Simulation summary

| compound | space group | method | result | observed |
|---|---|---|---|---|
| TlYBr4 | C2/m | r2SCAN+rVV10 | electron mass within layers 0.85 m_e; electron density of states mass 2.2 m_e; effective density of conduction states at 300 K 8.4e+19 per cm³; distance to the next conduction band 1.10 eV; hole mass 0.98 m_e; hole mass within layers 0.72 m_e | - |
| monoclinic VSeBr | C2/m | r2SCAN+rVV10 | electron mass within layers 2.8 m_e; electron density of states mass 3.5 m_e; effective density of conduction states at 300 K 1.7e+20 per cm³; distance to the next conduction band of its spin 0.00 eV; distance to the conduction bottom of the other spin 0.50 eV; hole mass 3.0 m_e | - |
| monoclinic bismuth oxyselenide (Bi2O2Se) | C2/c | r2SCAN+rVV10 | electron mass within layers 0.30 m_e; electron density of states mass 0.53 m_e; effective density of conduction states at 300 K 9.6e+18 per cm³; distance to the next conduction band 1.06 eV; hole mass 1.2 m_e; hole mass within layers 1.1 m_e | Bi2O2Se (I4/mmm): hole mass 2.41 m_e (single crystal, longitudinal, ARPES) |
| Zr2TiS6 | C2/m | r2SCAN+rVV10 | electron mass within layers 0.71 m_e; electron density of states mass 1.9 m_e; effective density of conduction states at 300 K 6.8e+19 per cm³; distance to the next conduction band 0.22 eV; hole mass 0.74 m_e; hole mass within layers 2.6 m_e | - |
| monoclinic C6H12MnN8O2 | C2/c | r2SCAN+rVV10 | electron mass within layers 3.8 m_e; electron density of states mass 5.7 m_e; effective density of conduction states at 300 K 3.4e+20 per cm³; distance to the next conduction band of its spin 0.16 eV; hole mass 4.6 m_e; hole mass within layers 3.1 m_e | - |
| monoclinic SrGe5Br12 | C2/m | r2SCAN+rVV10 | electron mass within layers 0.33 m_e; electron density of states mass 0.99 m_e; effective density of conduction states at 300 K 2.5e+19 per cm³; distance to the next conduction band 0.86 eV; hole mass 2.9 m_e; hole mass within layers 2.9 m_e | - |
| monoclinic C4H4CdN4O6 | P2_1/c | r2SCAN+rVV10 | electron mass within layers 2.7 m_e; electron density of states mass 6.9 m_e; effective density of conduction states at 300 K 4.5e+20 per cm³; distance to the next conduction band 0.00 eV; hole density of states mass 27 m_e; effective density of valence states at 300 K 3.6e+21 per cm³ | - |
| orthorhombic Sn2SeS | Pmc2_1 | r2SCAN+rVV10 | electron mass within layers 0.20 m_e; electron density of states mass 0.48 m_e; effective density of conduction states at 300 K 8.4e+18 per cm³; distance to the next conduction band 0.59 eV; hole mass 0.43 m_e; hole mass within layers 0.33 m_e | - |